Compound, Symmetry, System, Method, Remark, Result, measured
Cd2Pb3SnS6, P3m1, -, N12-SX, -, calculated lowest direct bandgap 1.007 eV, -
spinel Ge3N4, -, -0.8% biaxial strain parallel to (110), mBJ, -, calculated lowest direct bandgap 3.611 eV, -
LaNaO6Ti2, #123, -, DFT (r2SCAN), -, calculated lowest direct bandgap 2.641 eV, -
C3Te8, #2, 1 GPa, HISS, -, calculated lowest direct bandgap 0.957 eV, -
C12H28NiP2Se4, #14, 3 GPa, rVV10, -, calculated lowest direct bandgap 0.929 eV, -
BN2Sc, #156, -, HSEsol, doubtful: the gap is so narrow that the bands may be crossed or inverted, calculated lowest direct bandgap 0.151 eV, -
Ca2I6Sn, #166, -, r2SCAN+rVV10, -, calculated lowest direct bandgap 2.452 eV, -
Fe2S2SeTe, #6, +2% biaxial strain parallel to (100), hybrid DFT (HSE06), -, calculated lowest direct bandgap 0.620 eV, -
O6TeW, #191, "+2.4% equibiaxial strain in (11-20), other strain components zero", DFT (r2SCAN), doubtful: the gap is so narrow that the bands may be crossed or inverted, calculated lowest direct bandgap 0.103 eV, -
Ba3RhC3N3, P63/m, -, HSEsol, -, calculated lowest direct bandgap 1.558 eV, -
Cs2NiO6Te, #164, -, hybrid DFT (HSE06), -, calculated lowest direct bandgap 3.336 eV, -
Al4Ge4STe3, #6, lattice fixed to that of Ga4Ge4Te3S, HSE06+D3(BJ), -, calculated lowest direct bandgap 1.249 eV, -
As2Ca3Lu3PS3, #8, -, DFT (PBEsol), doubtful: the gap is so narrow that the bands may be crossed or inverted, calculated lowest direct bandgap 0.965 eV, -
C4Cl3CoO4Pb, #146, lattice fixed to that of C4Cl3CoO4Sn, M11, -, calculated lowest direct bandgap 8.517 eV, -
Pb3S8Sn3Zn2, #8, lattice fixed to that of Pb3Cd2Sn3S8, hybrid DFT (HSE06), -, calculated lowest direct bandgap 1.064 eV, -
CuGaP2Se6, #163, -, HSE06+D3(BJ), -, calculated lowest direct bandgap 1.200 eV, -
Be2Hg2MgTe5, #160, 4 GPa, M06-HF, -, calculated lowest direct bandgap 6.466 eV, -
HfN2Zn, #141, -, vdW-DF-cx, -, calculated lowest direct bandgap 1.691 eV, -
CdHgSi2Te8Tl4, #111, -, SOGGA11-X, -, calculated lowest direct bandgap 2.517 eV; median photon energy hν for optical transitions 5.369 eV, -
GeSi7, #115, -, GW (G0W0 from PBE), -, calculated lowest direct bandgap 1.170 eV, -
C4Ga4Si, #186, -, TASK, -, calculated lowest direct bandgap 2.399 eV, -
In2AlPAs2, Pm, -, hybrid DFT (HSE06), -, calculated lowest direct bandgap 1.242 eV; median photon energy hν for optical transitions 4.703 eV, -
AlO8Ta2Y, #3, -, DFT (r2SCAN), -, calculated lowest direct bandgap 4.401 eV, -
AgCNO, #11, -, DD-PBE0, -, calculated lowest direct bandgap 5.517 eV, -
Cd2Cs2KMg2RbSb4, #42, -1.2% strain applied along the [100] axis, M11, -, calculated lowest direct bandgap 4.845 eV, -
RhTeCl, C2/m, -, HSE06+D3, -, calculated lowest direct bandgap 1.790 eV; m_h* (harmonic average over directions) 1.463 m_e, "band gap 0.7 eV (295 K, transmission EELS excitation onset)"
3R-S2W, -, +0.5% strain applied along the [1-100] axis, HSE06+D3, -, "calculated lowest direct bandgap 2.387 eV; total energy per atom referenced to zero strain 0.052 meV/atom; σ (uniaxial, tension positive) 1.212 GPa", "unstrained S2W (3R, R3m): smallest direct gap 2.06 eV (77 K, A exciton transition energy, exciton binding not added)"
CsS2Sc, #194, -, revM06, -, calculated lowest direct bandgap 4.954 eV, -
AlLa2O6Sc, #187, -, HSEsol, -, calculated lowest direct bandgap 2.891 eV, -
MgSe2Sn, #12, -, B1WC, -, calculated lowest direct bandgap 1.406 eV, -
Mg3S2Te, P63mc, -, ωB97X, -, calculated lowest direct bandgap 6.735 eV, -
thiourea (CH4N2S) phase VI, -, 2 GPa, r2SCAN+D3(BJ)-ATM, -, calculated lowest direct bandgap 3.553 eV, -